At the MACE-MPA-0+D3(BJ) (machine-learned potential) level, Gd2O2Se (#139) shows an atomic volume of 17.8 A^3/atom. Experiment gives Gd2O2Se (P-3m1) a volume of 17.81 Å³/atom (diffraction).
At the PBEsol level, hcp Co (#194) shows an in-plane Drude plasma frequency of 6.119 eV, a bare c-axis plasma frequency ωp,c of 6.805 eV, an orientationally averaged ρλ figure of merit of 6.034 10⁻¹⁶ Ω m², an in-plane ρ0 × λ (⊥ c) of 7.054 10⁻¹⁶ Ω m², a c-axis resistivity scaling figure of merit (ρ0λ) of 4.680 10⁻¹⁶ Ω m² and a Poisson's ratio (Voigt–Reuss–Hill average) of 0.287. As measured, it has a plasma energy of 3.97 eV (Drude fit by eye to infrared optical constants) and a Poisson's ratio of 0.32 (α (hexagonal)). As measured, Co (P63/mmc) has a product of resistivity and mean free path of 12.2 10⁻¹⁶ Ω m² (film, by Fuchs' model, Fuchs-Sondheimer fit of resistivity against thickness).
According to AM05, InGaAlN3 (#156) (remark: doubtful: it includes the strain energy of another functional's geometry) has a formation energy of -0.64 eV per atom.
According to HSE06@PBE, a sheet of HgGeBr5Cl (remark: doubtful) has a conduction band minimum below the vacuum level of 5.07 eV.
At the r²SCAN level, ZnS (P63mc) (started as P63mc (form 1)) shows a cell length a of 3.810 Å, a length of lattice vector c of 49.78 Å, a ρ_calc of 4.138 g/cm^3, an average nearest-neighbor distance ⟨dNN⟩ of 2.333 Å and a d_min(Zn–any atom) of 2.332 Å. Measurements on it find a = 3.82, c = 50.08 Å (16-layer polytype, diffraction). Measurements on ZnS (wurtzite, P63mc) find a density of 4.1 g/cm³ (synthetic).
At the r²SCAN level, Sn9C (#8) (remark: doubtful: it includes the strain energy of another functional's geometry) shows a formation energy of 0.30 eV per atom.
At the PBE+SOC level, RbAu (#221) shows a mh* (harmonic average over directions) of 0.200 m_e.
According to LDA, TiSnS4 (I-4) (-1.5% uniaxial strain along [001]) has an E(ε) − E(0) of 0.395 meV atom⁻¹ and a longitudinal stress in uniaxial tension (+) or compression (−) of -0.346 GPa.